Simulation summary

ZnIn2PbAs4 (I-42m); PBEsol0; calculated direct gap Eg,dir 0.396 eV
ordered Ga0.625Al0.375As (R3m); DFT-r2SCAN; calculated direct gap Eg,dir 1.256 eV
Ca5MgTe5S (Cm); GW (G0W0@r²SCAN); calculated direct gap Eg,dir 3.618 eV
C16H6Cl2N4 (P21/c), pressure: 3 GPa; DSH; calculated direct gap Eg,dir 3.030 eV
K2PbSnGeS4 (Cm), at the lattice parameters of K2PbSnGeSe4; DFT-HSE06; calculated direct gap Eg,dir 1.739 eV; median optical transition energy 4.736 eV
Sr2MoCdO6 (Fm-3m); LDA+U; calculated direct gap Eg,dir 2.383 eV
HfSiC2 (R3m), +2.25% [0001] uniaxial strain, lateral dimensions fixed; WC; calculated direct gap Eg,dir 0.862 eV
Sn2PtS3Se3 (P3m1), (0001) in-plane biaxial strain of -1.6%; SCAN0; calculated direct gap Eg,dir 2.802 eV
Sc4N2Te3 (Pnma); GW (G0W0@PBE); calculated direct gap Eg,dir 2.088 eV
Y2TaNbN4O2 (Pm); DFT-HSE06; calculated direct gap Eg,dir 3.548 eV; orientationally averaged effective hole mass (harmonic average) 0.879 m₀
W2TiMoS8 (P3m1); HSE12s (remark: doubtful: the gap is so narrow that the bands may be crossed or inverted); calculated direct gap Eg,dir 1.629 eV
HfO2 (Pca21); HISS+SOC; calculated direct gap Eg,dir 7.256 eV; vs lab value: HfO2 (monoclinic, P21/c): smallest direct gap = 5.61 eV (powder, 300 K, diffuse reflectance)
Sc3GaSb4Se4Te8 (Pm); r²SCAN0 (remark: doubtful); calculated direct gap Eg,dir 0.915 eV
W2MoS4Se2 (P-6m2); GFN1-xTB (tight binding) (remark: doubtful: it relaxed to a cell whose proportions differ from the given one's by over 8%); calculated direct gap Eg,dir 1.647 eV
KYbBr3 (Pm-3m), -0.75% biaxial strain in the (111) plane; ωB97X (remark: 4f levels left out); calculated direct gap Eg,dir 9.630 eV; E(ε) − E(0) 0.424 meV per atom; average of the two in-plane principal stresses (tension taken as positive) -0.244 GPa
CsLaTi2O6 (P4/mmm); DFT-PBEsol; calculated direct gap Eg,dir 1.684 eV